Calculations on high quartz (SiO2) (+1% biaxial strain in the (0001) plane) with optB88-vdW yield an electron effective mass m* of 0.53 mₑ. When SiO2 (amorphous) is measured, the electron mass is 0.5 m_e (film, tunnelling effective mass, thermally grown thin oxide, Fowler-Nordheim tunnelling).

With rSCAN, we obtain for WTi2Ta3N6 [P3] (-1.2% biaxial strain in the (0001) plane) a theoretical band gap of 0.00 eV.

Calculations on ordered In0.5Al0.5As0.5P0.5 [P3m1] with r²SCAN yield a softest optical mode frequency at q = 0 (negative if unstable) of 64.86 cm⁻¹.

With PW91, we obtain for Ag2S [Cmcm] (-1.6% biaxial strain in the (001) plane) (remark: doubtful: it relaxed to a cell whose proportions differ from the given one's by over 8%) a theoretical band gap of 0.98 eV. In the lab, unstrained Ag2S (P21/c) shows a band gap of 1.1 eV (approximate).

Calculations on PdTi2TaSi4 [Pmmm] (at 20 GPa) with GGA-PBEsol yield a longest Si–neighbour distance in the first coordination sphere of 2.736 Å and a relative volume variation of -9.974 %.

Calculations on In3GaP4 [P-4m2] (+0.8% biaxial strain in the (001) plane) with GFN1-xTB (tight binding) yield an E(ε) − E(0) of 0.825 meV atom⁻¹ and an avg. in-plane stress (+ = tension) of 0.650 GPa.

With GGA-PBEsol, we obtain for S [Pbam] (at 4.5 GPa) a ρ of 3.053 g cm⁻³, a mean NN distance of 2.087 Å and a shortest S nearest-neighbor distance of 2.087 Å. In the lab, S (S8 molecular solid, Fddd) at ambient pressure shows a density of 2.07 g/cm³ (298 K).

Calculations on stannite SnHgCu2Se4 with GGA-PBE yield a cell volume per atom of 25.6 Å^3/atom. When it is measured, the volume is 24.25 Å³/atom (diffraction).

Calculations on ordered Sn0.5Si0.5O2 [Pmn2_1] (-0.5% biaxial strain in the (001) plane) with vdW-DF-C09 yield a hole eff. mass (directional harmonic avg.) of 1.758 mₑ, an E(ε) − E(0) of 0.587 meV atom⁻¹ and an avg. in-plane stress (+ = tension) of -1.870 GPa.

With MACE-MPA-0 (machine-learned potential), we obtain for MgZn2O3 [Imm2] a ΔH_f of -1.97 eV atom⁻¹.

Calculations on MnCdSe2 [P3m1] with PET-OMat-S (machine-learned potential) (remark: not the ground state) yield a softest optical mode frequency at q = 0 (negative if unstable) of 37.37 cm⁻¹.

With GGA-PBEsol, we obtain for Co3CdO4 [Cm] (remark: not the ground state) a mean distance between the cobalt site and the 4 closest atoms of 1.940 Å.

Calculations on Nb2TaP3 [I4/mmm] with PET-OMAD-S (machine-learned potential) yield a cell volume per atom of 16.0 Å^3/atom.

Calculations on WC-type VC (+2% biaxial strain in the (0001) plane, other dimensions held) with WC (remark: without LO-TO splitting) yield a highest-frequency Γ mode without LO–TO splitting of 491 cm⁻¹.

Calculations on C [R-3m] (-0.8% biaxial strain in the (0001) plane) with rev-vdW-DF2 yield a relative change in the (0001) interplanar spacing of -0.207 %.

With GGA-PBEsol, we obtain for BaLa2ZrO6 [P21/c] (-3% uniaxial strain along [010], other dimensions held) (remark: doubtful) a hole eff. mass (directional harmonic avg.) of 2.774 mₑ.

With GGA-PBEsol, we obtain for InCu3O2 [R-3m] (+1.2% biaxial strain in the (0001) plane) a cell volume per atom of 15.5 Å^3/atom.

With HSE06, we obtain for a sheet of Si3H (+1% biaxial strain in its plane) an E_vac − E_CBM of 3.61 eV.

Calculations on MgCuZnO3 [P3m1] with HSE03 yield a net spin moment of 0.17 μ_B/atom.

With GGA-PBEsol, we obtain for stannite SnZnAg2S4 (+1.6% biaxial strain in the (100) plane) (remark: doubtful: the gap is so narrow that the bands may be crossed or inverted) a theoretical band gap of 0.11 eV.

With GW (G₀W₀@PBE), we obtain for MgGeO2 [P4mm] a theoretical band gap of 2.58 eV.

Calculations on AlB7N8 [Cmm2] (-0.5% uniaxial strain along [100]) with GFN1-xTB (tight binding) yield a cell volume per atom of 10.2 Å^3/atom.

With CHGNet 0.3.0 (machine-learned potential), we obtain for Ga6AlSb7 [Imm2] a cell volume per atom of 29.9 Å^3/atom.

With MACE-MPA-0 (machine-learned potential), we obtain for NaGe2N3 [Cmc2_1] (-0.75% uniaxial strain along [010]) a cell volume per atom of 12.6 Å^3/atom.